| Crystal | Symmetry | Functional | Atomic volume [Å³/atom] | experimental value |
|---|---|---|---|---|
| stannite GaZn₂CuS₄ | - | r²SCAN+rVV10 | 19 | volume 19.03 Å³/atom (299 K, diffraction) |
| RhHfLa | P4/nmm | DFT-r2SCAN | 24 | - |
| GeSiS₄ | I4̄ | r²SCANh | 23 | - |
| GaZn₅Rh₆ | C2/m | DFT-r2SCAN | 13 | - |
| Al₄MgSm | F4̄3m | DFT-r2SCAN | 20 | - |
| Ca₂PCl | R3̄m | r²SCAN+rVV10 | 25 | - |
| Mn₃Co₂O₈ | Pmn2₁ | r²SCAN+U | 10 | volume 10.16 Å³/atom (diffraction) |
| GaSr₂GeP | P2₁/m | DFT-r2SCAN | 28 | - |
| SrAs₂S₄ | P1 | DFT-r2SCAN | 26 | - |
| LaCoSb2 | P4/nmm | DFT-r2SCAN | 25 | - |
| YNa₃Si₆O₁₅ | C2/m | DFT-r2SCAN | 13 | - |
| MoIrSi | Pnma | DFT-r2SCAN | 14 | - |
| betaII-VLi₃O₄ | - | DFT-HSE06 | 11 | volume 10.65 Å³/atom (diffraction) |
| Cu₃Sr₄Si | Pmm2 | r²SCAN+rVV10 | 28 | - |
| Sr3GaP3 | Cmce | r²SCAN+rVV10 | 26 | volume 26.57 Å³/atom (200 K, diffraction) |
| CdMg | Pmma | r²SCAN+rVV10 | 21 | volume 21.31 Å³/atom (diffraction) |
| Al₂Ag₃K | Cmcm | DFT-r2SCAN | 22 | - |
| PdZn2 | Cmm2 | DFT-r2SCAN | 14 | - |
| Ga₁₂PtTb₄ | Im3̄m | DFT-r2SCAN | 19 | - |
| Ga₂Ca₃O₆ | P2₁ | DFT-HSE06 | 15 | - |
| In₃Te₂S₂ | C2/m | DFT-r2SCAN | 27 | - |
| SnZn₂GeP₄ | I4̄ | r²SCAN+rVV10 | 21 | - |
| CuZr₂Si₂ | C2/m | DFT-r2SCAN | 16 | - |
| Sc6Ni2Si | Immm | DFT-r2SCAN | 19 | - |